First-principles data

When Y2O2IBr (C2/m, no. 12) is calculated with r2SCAN+rVV10, the mean atomic volume is 22.3 Å³ per atom.
We ran r2SCAN on Cu2Al2Te3Se (C2, no. 5) and found that its mean atomic volume is 25.9 Å³ per atom.
We ran r2SCAN+D4 on Zn4Se2STe (I-42m) and found that its mean atomic volume is 23.0 Å³ per atom.
We ran r2SCAN on Pd4GeSi (P4/mmm, no. 123) and found that its mean atomic volume is 15.9 Å³ per atom.
We ran PBEsol on CuInTe2 (Pmn21, no. 31) and found that its mean atomic volume is 29.7 Å³ per atom. In experiments on CuInTe2 (I-42d), the volume is 29.33 Å³/atom (diffraction).
We ran PET-OMat-S (machine-learned potential) on HfZrCoNi (Amm2, no. 38) (-2% biaxial strain in the (001) plane) and found that its mean atomic volume is 16.0 Å³ per atom.
We ran PET-OMAD-S+D3(BJ) (machine-learned potential) on MgZn5Te6 (Pmm2, no. 25) and found that its mean atomic volume is 27.8 Å³ per atom.
When Ag3Sb (Pmmn, no. 59) (+1.5% biaxial strain in the (010) plane) is calculated with HSE06, the mean atomic volume is 19.9 Å³ per atom. When unstrained Ag3Sb (Pmmn) is measured, the volume is 19.03 Å³/atom (diffraction).
We ran rigid-ion Morse (force field) on cubic perovskite BaZrO3 (-2% uniaxial strain along [001]) and found that its mean atomic volume is 14.6 Å³ per atom. In experiments on unstrained BaZrO3 (Pm-3m), the volume is 14.73 Å³/atom (diffraction).
We ran EAM (force field) on Au3Cu2 (C2/m, no. 12) and found that its mean atomic volume is 15.0 Å³ per atom.
We ran PBEsol on Ag2ZnSiS2Se2 (Fmm2, no. 42) and found that its mean atomic volume is 21.8 Å³ per atom.
We ran HSE06 on TiV2RuN4 (P-3m1, no. 164) and found that its mean atomic volume is 8.9 Å³ per atom.
When Zn3Ga2Se6 (R3) (+2% uniaxial strain along [0001]) is calculated with LDA, the mean atomic volume is 22.7 Å³ per atom.
When chalcopyrite CdSnAs2 (-1.5% biaxial strain in the (100) plane) is calculated with SG4, the mean atomic volume is 27.6 Å³ per atom.
When TiSn3S3Se5 (P3m1, no. 156) (+1.6% uniaxial strain along [1-100]) is calculated with r2SCAN+D3(BJ), the mean atomic volume is 24.3 Å³ per atom.
We ran PBEsol on BiAlF6 (R-3) (at 4 GPa) and found that its mean atomic volume is 12.5 Å³ per atom.
When Rb3AgO2 (Ibam, no. 72) is calculated with vdW-DF-cx, the mean atomic volume is 23.5 Å³ per atom. In experiments on Rb3AgO2 (P212121), the volume is 24.55 Å³/atom (diffraction).
When Rb2SiH6 (Fm-3m, no. 225) is calculated with PET-OMAD-S (machine-learned potential), the mean atomic volume is 14.2 Å³ per atom.
We ran rVV10 on Mg2NbRh4In (P4/mmm) and found that its mean atomic volume is 16.2 Å³ per atom.
We ran r2SCAN on V2Al (I4/mmm, no. 139) and found that its mean atomic volume is 14.0 Å³ per atom.
When RbSnSb (P3m1, no. 156) is calculated with PET-OMAD-S (machine-learned potential), the mean atomic volume is 37.4 Å³ per atom.
We ran rMS-RPBEl on CuAu2Zn (P4/mmm, no. 123) and found that its mean atomic volume is 14.9 Å³ per atom.
When cubic Na3Sb (-1% uniaxial strain along [001]) is calculated with HSE06, the mean atomic volume is 25.9 Å³ per atom. As measured, unstrained Na3Sb (P63/mmc) has a volume of 29.48 Å³/atom (diffraction).
When TiTa2V3N6 (P3m1, no. 156) is calculated with r2SCAN+D3(BJ), the mean atomic volume is 9.4 Å³ per atom.
When Sr2CdO3 (I4/mmm, no. 139) (at 4 GPa) is calculated with PBEsol, the mean atomic volume is 15.0 Å³ per atom.
When CaAuCd3 (I4mm, no. 107) is calculated with PBEsol, the mean atomic volume is 23.2 Å³ per atom.
We ran r2SCAN on MgCuIn (I4mm, no. 107) and found that its mean atomic volume is 18.0 Å³ per atom.
When MgGeP2O8 (C2/m, no. 12) (+2% uniaxial strain along [001]) is calculated with LDA, the mean atomic volume is 10.4 Å³ per atom.
When Ru2PtAl3 (Cmmm, no. 65) (at 1.5 GPa) is calculated with SCAN, the mean atomic volume is 13.1 Å³ per atom.
When SrSn2 (P-3m1, no. 164) is calculated with HSE06, the mean atomic volume is 33.1 Å³ per atom.
When PbSn5Se6 (C2/m, no. 12) is calculated with SCAN+rVV10, the mean atomic volume is 27.2 Å³ per atom.
We ran r2SCAN on CuFeSb (P4/nmm, no. 129) and found that its mean atomic volume is 15.9 Å³ per atom.